When the neutral point defect Mn_Rh in LiMnRhO4 [Imma, no. 74] (28-atom cell) is calculated with DFT-PBEsol, the computed widest gap near the Fermi level is 0.406 eV and the computed gap between filled and empty levels is 0.000 eV.
When Li5AgCl6 [P-3m1] is calculated with DFT-PBEsol, the computed widest gap near the Fermi level is 3.254 eV and the computed gap between filled and empty levels is 3.254 eV.
When the point defect Sn_Sb in SbFeO3 [R3c, no. 161] (1 in 6) is calculated with DFT-PBEsol, the computed widest gap near the Fermi level is 0.312 eV and the computed gap between filled and empty levels is 0.000 eV.
We ran DFT-HSE06 on a neutral Mg vacancy (site 2 of 2) in Mg2CdZn2O5 [Cm] (30-atom cell) and found that its computed widest gap near the Fermi level is 1.825 eV, its computed gap between filled and empty levels is 0.141 eV, its net spin moment of the cell is 2 μB and its largest spin moment on one atom is 0.488 μB.
When HfZr3O8 [P-42m, no. 111] is calculated with HSE06@PBE, the computed widest gap near the Fermi level is 6.186 eV and the computed gap between filled and empty levels is 6.186 eV.
When the neutral point defect V_S in CdZn2STe2 [Cm, no. 8] (36-atom cell) is calculated with DFT-r2SCAN, the computed widest gap near the Fermi level is 1.507 eV and the computed gap between filled and empty levels is 1.507 eV.
We ran DFT-PBE on the neutral point defect V_H in HInO2 [Pmn2_1, no. 31] (32-atom cell) and found that its computed widest gap near the Fermi level is 0.972 eV and its computed gap between filled and empty levels is 0.680 eV. When HInO2 (Pmn21) is measured, the optical gap is 3.7 eV (at an unstated temperature, by diffuse reflectance, on a powder).
We ran DFT-PBE on Ga5Al2PAs6 [R3m, no. 160] and found that its computed widest gap near the Fermi level is 0.626 eV and its computed gap between filled and empty levels is 0.626 eV.
When Y3AlO6 [R3, no. 146] is calculated with mBJ, the computed widest gap near the Fermi level is 6.200 eV and the computed gap between filled and empty levels is 6.200 eV.
When Sc4In3N7 [C2/m, no. 12] is calculated with DFT-PBEsol, the computed widest gap near the Fermi level is 0.437 eV and the computed gap between filled and empty levels is 0.437 eV.
When a neutral P vacancy in In3AlP3As [R3m] (32-atom cell) is calculated with r2SCAN+D3(BJ) (remark: doubtful), the computed widest gap near the Fermi level is 0.521 eV.
We ran DFT-PBE on the neutral point defect V_Cl (site 3 of 4) in Cs2SbCl6 [I4_1/amd, no. 141] (36-atom cell) and found that its computed widest gap near the Fermi level is 2.194 eV and its computed gap between filled and empty levels is 0.000 eV.
When the neutral point defect Li_i in β-Si3N4 (42-atom cell) is calculated with GFN1-xTB (tight binding), the computed widest gap near the Fermi level is 3.652 eV and the computed gap between filled and empty levels is 0.000 eV. Measurements on undoped Si3N4 (amorphous) find a band gap of 5.0 eV (298 K).
We ran DFT-HSE06 on Na2MnCl4 [Pbam, no. 55] and found that its computed widest gap near the Fermi level is 4.915 eV, its computed gap between filled and empty levels is 4.915 eV and its largest spin moment on one atom is 4.449 μB.
We ran PBE+D3 on the point defect N_O in ZnO (25% N) and found that its computed widest gap near the Fermi level is 0.232 eV and its computed gap between filled and empty levels is 0.000 eV. In experiments on undoped ZnO (P63mc), the band gap is 3.4 eV.
We ran DFT-PBE on the neutral point defect V_N (next to 1 Al and 3 Ga) in GaAl2N3 [P6_3mc, no. 186] (48-atom cell) and found that its computed widest gap near the Fermi level is 1.852 eV and its computed gap between filled and empty levels is 0.000 eV. Experimentally, GaAl2N3 (alloy, P63mc) has a band gap of 4.87 eV (film, optical transmittance and reflectance).
We ran DFT-PBE on a neutral C vacancy (site 1 of 3) in SnSi4C5 [I-4m2] (50-atom cell) and found that its computed widest gap near the Fermi level is 1.052 eV and its computed gap between filled and empty levels is 0.000 eV.
When P substituting for O in β-TaNO [P21/c] (1 in 8) is calculated with PBE0@PBE, the computed widest gap near the Fermi level is 1.782 eV, the computed gap between filled and empty levels is 1.782 eV, the net spin moment of the cell is 1 μB and the largest spin moment on one atom is 0.218 μB. Experimentally, undoped TaNO (P21/c) has a band gap of 2.5 eV (approximate value).
We ran DFT-PBEsol on the point defect N_O (next to 1 Al and 2 Ga) in GaAlO3 [P2_1, no. 4] (5.56% N) and found that its computed widest gap near the Fermi level is 2.419 eV and its computed gap between filled and empty levels is 0.873 eV. Measurements on GaAlO3 (alloy, R-3c) find a band gap of 6.45 eV (film, XPS energy-loss onset).
We ran DFT (LDA) on the neutral point defect V_Zn (site 1 of 2) in Mg3CdZn2O6 [P3m1, no. 156] (36-atom cell) (remark: doubtful: the moment doesn't fit the electron count, so bands are partly filled on this k-mesh) and found that its computed widest gap near the Fermi level is 0.944 eV and its computed gap between filled and empty levels is 0.000 eV.
When Si [C2/m, no. 12] is calculated with DFT-PBE, the computed widest gap near the Fermi level is 0.281 eV and the computed gap between filled and empty levels is 0.281 eV. As measured, Si (Fd-3m) has a band gap of 1.11 eV (300 K).
We ran PBE0 on Mg2ZnO3 [P-3m1, no. 164] and found that its computed widest gap near the Fermi level is 5.715 eV and its computed gap between filled and empty levels is 5.715 eV.
When the point defect Fe_Mn in MnSe [R-3m, no. 166] (1 in 14) is calculated with DFT-PBE, the computed widest gap near the Fermi level is 0.280 eV and the computed gap between filled and empty levels is 0.000 eV. Experiment gives undoped MnSe (NaCl type, Fm-3m) a band gap of 2.5 eV.
When a sheet of Ge4SSe3 is calculated with MS2, the computed widest gap near the Fermi level is 1.084 eV and the computed gap between filled and empty levels is 1.084 eV.
When the neutral point defect V_S (next to 1 Cd and 3 Zn) in MgCd2ZnS4 [P3m1, no. 156] (32-atom cell) is calculated with HSE06@PBE, the computed widest gap near the Fermi level is 2.130 eV and the computed gap between filled and empty levels is 2.130 eV.
When the neutral point defect V_Ge (site 2 of 6) in Ge6SeTe5 [Cm, no. 8] (36-atom cell) is calculated with WC, the computed widest gap near the Fermi level is 0.282 eV and the computed gap between filled and empty levels is 0.000 eV.
We ran DFT-HSE06 on Cd substituting for Ga (site 4 of 4) in Ga2SeS [P3m1] (1 in 16) and found that its computed widest gap near the Fermi level is 1.403 eV and its computed gap between filled and empty levels is 0.000 eV.
When Al8P3As5 [R3m, no. 160] is calculated with HSEsol, the computed widest gap near the Fermi level is 1.898 eV and the computed gap between filled and empty levels is 1.898 eV.
We ran DFT-r2SCAN on the neutral point defect V_Al (next to 4 As) in Al4PAs3 [Amm2, no. 38] (64-atom cell) and found that its computed widest gap near the Fermi level is 1.057 eV and its computed gap between filled and empty levels is 0.196 eV.
We ran DFT-r2SCAN on P substituting for Te in Mo2S2SeTe [P3m1] (1 in 4) and found that its computed widest gap near the Fermi level is 0.332 eV and its computed gap between filled and empty levels is 0.000 eV.
We ran PBEsol+U on TiO2 [P6_422, no. 181] and found that its computed widest gap near the Fermi level is 3.720 eV and its computed gap between filled and empty levels is 3.720 eV. Experiment gives TiO2 (tetragonal) a band gap of 3.05 eV.
We ran HSE06@PBE on the point defect C_N (next to 1 Ge and 2 Si) in Ge3Si3N8 [R3, no. 146] (6.25% C) (remark: doubtful) and found that its computed widest gap near the Fermi level is 2.214 eV.